cubic magnesium monoxide (space group No. 225), pressure: 3 GPa
functional: PET-OMAD-S (machine-learned potential)
speed of sound (longitudinal, polycrystalline): 9.829 km s⁻¹
v$_{t}$ (polycrystal): 6.047 km s⁻¹
Debye temperature (elastic): 947.4 K
observed: MgO (Fm-3m) at ambient pressure: Debye temperature = 946 K (calorimetric, low-temperature limit); MgO (periclase, Fm-3m) at ambient pressure: longitudinal speed of sound = 9.692 km/s (298 K, isotropic average from single crystal, ultrasonic interferometry); MgO (rock salt, Fm-3m) at ambient pressure: transverse speed of sound = 6.039 km/s (293 K, Hill average of single-crystal constants, resonance)

tetragonal WSiC$_{2}$ (space group No. 115)
functional: DFT-PBEsol
remark: without LO-TO splitting
top zone-centre optical mode: 781 cm-1

tetragonal Sc$_{3}$GaN$_{4}$ (space group No. 139)
functional: PET-OMAD-S (machine-learned potential)
polycrystalline shear modulus in the Voigt-Reuss-Hill approximation: 146.7 GPa
polycrystalline Young's modulus (Hill): 353.6 GPa
single-crystal elastic constant C11: 373.4 GPa
single-crystal elastic constant C12: 94.85 GPa
single-crystal elastic constant C13: 122.3 GPa
single-crystal elastic constant C33: 377.4 GPa

cubic CaTl$_{3}$ (space group No. 221)
functional: DFT-PBEsol
E$_{f}$: -0.28 eV per atom

hexagonal ScAuGe (space group No. 186)
functional: DFT-PBE
E$_{f}$: -0.74 eV per atom

face-centered cubic palladium
functional: DFT-r2SCAN
volume: 14.9 A^3/atom
observed: volume = 14.75 Å³/atom (diffraction)

zinc-blende GaAs (space group F-43m), at 2 GPa
functional: r²SCAN+rVV10
volume: 22.0 A^3/atom
observed: GaAs (F-43m) at ambient pressure: volume = 22.59 Å³/atom (diffraction)

tetragonal HfNbTiN$_{3}$ (space group No. 107)
functional: r²SCAN+SOC
remark: doubtful: it includes the strain energy of another functional's geometry
E$_{f}$: -1.66 eV per atom